Simulation summary

Formula & Symmetry & expt. & Functional & Remark & Calculated band gap [eV] \\
\hline
Bi4O4Se3 & Amm2 & - & r2SCAN+rVV10 & - & 0.92 \\
Pb$_{7}$PdZr$_{8}$O$_{24}$ & Cm & - & B3LYP & - & 2.77 \\
SrBi$_{2}$O$_{6}$ & P$\bar{3}$1m & optical gap 2.0 eV (diffuse reflectance) & DFT-HSE06 & - & 2.80 \\
copper(I) selenocyanate (CuSeCN) & R3m & - & DFT-HSE06 & - & 3.12 \\
magnesium orthogermanate (Mg$_{2}$GeO$_{4}$) & Fd$\bar{3}$m & Mg2GeO4 (spinel, Fd-3m): optical gap 5.1 eV (film, spectroscopic ellipsometry) & DFT-HSE06 & - & 5.24 \\
LiAlSi & F$\bar{4}$3m & - & DFT-HSE06 & - & 0.48 \\
MnGe$_{2}$Se$_{4}$ & P$\bar{1}$ & - & DFT-HSE06 & - & 1.11 \\
sodium pyrosulfate (Na$_{2}$S$_{2}$O$_{7}$) & P$\bar{1}$ & - & DFT-HSE06 & - & 7.39 \\
SrCaLa$_{8}$Si$_{6}$O$_{26}$ & P3 & - & DFT-HSE06 & - & 6.47 \\
Tb$_{2}$SnTe & I4$_{1}$/amd & - & DFT-HSE06 & 4f levels left out & 0.00 \\
La5C2I9 & P-1 & - & DFT-HSE06 & - & 1.99 \\
Hg$_{7}$CdZn$_{24}$Se$_{32}$ & Cm & - & HSEsol & - & 1.67 \\
Ba$_{2}$Mg(PO$_{4}$)$_{2}$ & P2$_{1}$/c & - & DFT-HSE06 & - & 6.50 \\
AgAlTeS & Cc & - & G0W0 with spin-orbit coupling & - & 2.66 \\
CuGaSeS & I2$_{1}$2$_{1}$2$_{1}$ & CuGaSeS (I-42d): band gap 2.08 eV (experimental value quoted from Samanta) & DFT-HSE06 & - & 1.79 \\
Al2TeS5 & P1 & - & DFT-HSE06 & - & 2.56 \\